formula & symmetry & functional & bulk modulus [GPa] & experiment \\
\hline
LaRu$_{4}$Sb$_{12}$ & Im$\bar{3}$, no. 204 & r2SCAN+D4 & 107 & bulk modulus 98 GPa \\
beta-Ga2O3 & C2/m & vdW-DF-cx & 166 & bulk modulus 202 GPa (β) \\
cubic boron arsenide & - & r2SCAN+D3 & 144 & bulk modulus 148 GPa (cubic) \\
AlC$_{3}$Ta$_{4}$ MAX phase & - & BLYP & 216 & bulk modulus 260 GPa \\
eitelite C$_{2}$MgNa$_{2}$O$_{6}$ & - & PBE+D3 & 71 & bulk modulus 68.6 GPa (single crystal, synchrotron single-crystal XRD in a diamond-anvil cell) \\
fluorite-type strontium chloride & - & rev-vdW-DF2 & 38 & bulk modulus 36.81 GPa (fluorite, 298 K, adiabatic, from single-crystal constants, Brillouin scattering elastic constants) \\
pyrochlore yttrium dititanate & Fd$\bar{3}$m, no. 227 & rVV10 & 187 & bulk modulus 204 GPa (high-pressure X-ray diffraction) \\
magnesite (magnesium carbonate) & R$\bar{3}$c, no. 167 & LDA, Reuss's bound, as under hydrostatic pressure & 121 & bulk modulus 112.34 GPa (magnesite, 298 K) \\
scheelite-type calcium molybdate & I4$_{1}$/a, no. 88 & BLYP & 69 & bulk modulus 83 GPa \\
rock-salt lithium bromide & - & HSE06 & 27 & bulk modulus 23.83 GPa (rock salt, 300 K, isothermal, from single-crystal elastic constants, ultrasonic pulse) \\
hcp magnesium metal & P6$_{3}$/mmc, no. 194 & r2SCANh & 40 & bulk modulus 35.4 GPa (isothermal) \\
C16 NiZr$_{2}$ & - & PET-MAD, Reuss's bound at 300 K, on a structure that the potential relaxed and DFT didn't & 100 & bulk modulus 119 GPa (CuAl2 type (C16), extrapolated to 0 K) \\
hafnium tin carbide MAX phase & - & r2SCAN+D3 & 152 & bulk modulus 169 GPa (211 MAX phase, hexagonal, powder, 300 K, high-pressure energy-dispersive XRD in DAC) \\
AlLiO$_{6}$Si$_{2}$ & C2/c, no. 15 & optB88-vdW & 140 & bulk modulus 123.5 GPa (spodumene, single crystal, 298 K, adiabatic) \\
cubic perovskite thallium manganese chloride & - & MS2 & 40 & - \\
fcc aluminum & - & vdW-DF2 & 60 & bulk modulus 77 GPa (approximate value) \\
tetragonal Br$_{5}$CsPb$_{2}$ & I4/mcm, no. 140 & PBEsol, Reuss's bound, as under hydrostatic pressure & 13 & bulk modulus 11.5 GPa (tetragonal layered, high-pressure diffraction) \\
NH4Cl & P-43m & revPBE & 17 & NH4Cl (solid, Pm-3m): bulk modulus 19.1 GPa (single crystal, 298 K, from single-crystal elastic constants, cubic) \\